Simulation summary

Compound, Space group, Case, measured, Theory, Remark, Net moment [μB/atom]
antiperovskite Co4N, -, "(111) biaxial strain, ε = +3%", -, r2SCAN+SOC, -, 1.35
Mn4Zn3GaSi4, Amm2, keeping the Mn4Zn3GaGe4 lattice, -, DFT-HSE06, -, 1.29
KRhF6, R-3, -, -, DFT-PBEsol, -, 0.25
D022 VPt3, I4/mmm, -, "saturation moment per atom = 0.025 μB (4.2 K, high-field magnetization to 150 kOe)", optB88-vdW, -, 0.15
TiAu2, I4/mmm, -, -, mBEEF, -, 0.18
HfRuFeAl, F-43m, -, -, DFT-r2SCAN, -, 0.23
Sr2Cr2OTe2F2, I4/mmm, pressure: 12 GPa, -, DFT-r2SCAN, -, 0.89
Mn2W, C2/m, -, -, DFT-PBEsol, -, 0.77
EuMnCoP2, I-4m2, -, -, MS-B86bl, -, 1.36
L12 CrPt3, -, -, "net moment = 0.63 μB/atom (from the magnetisation, on an annealed alloy)", LDA+SOC, -, 0.65
Ba2Co3S5, Cmmm, -, -, DFT-HSE06, not the ground state; doubtful, 0.73
SrCoCu2O4, P4/mmm, -, -, PBEsol+SOC, -, 0.20
TiCo4Al3, I4/mmm, -, -, AM05, -, 0.09
GeCu2O4, Fddd, "(110) biaxial strain, ε = +2%", -, PBEsol+SOC, -, 0.00
L12 CrPd3, Pm-3m, +6.75% shear strain between [110] and [001], -, DFT-PBEsol, not the ground state, 0.62
Mn3Pt, Pm-3m, -, -, rMS-RPBEl, -, 0.81
Sr2CuSi, R3m, keeping the Sr2CuGa lattice, -, DFT-HSE06, -, 0.13
VRuPtAu, Pmmm, -, -, DFT (LDA), -, 0.11
Sc5FePo6, P-31m, -, -, DFT-HSE06, not the ground state, 0.24
Ni3Zn, P4/mmm, -, -, SCAN, -, 0.41
FeIr3, P4/mmm, -, -, OFR2, -, 0.00
Gd2In2Se5S, Cm, -, -, r2SCAN0, -, 1.40
Fe2InGe, Fm-3m, -, -, DFT (LDA), not the ground state, 0.00
Mn6Bi3SeS2, C2/m, -, -, HSEsol, -, 2.32
Sr4CoAu, P4/mmm, -, -, HSEsol, -, 0.29
Mn2Ge, P6_3/mmc, "(0001) biaxial strain, ε = -0.5%", -, DFT-PBEsol, -, 1.33
PtNO2F6, Cmmm, pressure: 4.5 GPa, -, HSE06+D3(BJ), -, 0.10
NbAgCo4, F-43m, -, -, PBEsol+SOC, doubtful, 0.47
1T-VS2, P-3m1, shear strain of +2.25% between the [11-20] and [0001] directions, -, HSE12, -, 0.33
CoNiTe2O2, P4mm, "(001) biaxial strain, ε = -2.4%", -, DFT-PBEsol, -, 0.14
BaSr2NiO4, C2/c, pressure: 7.5 GPa, -, optB88-vdW, -, 0.25
MnAu5, Cmmm, -, -, DFT-HSE06, -, 0.79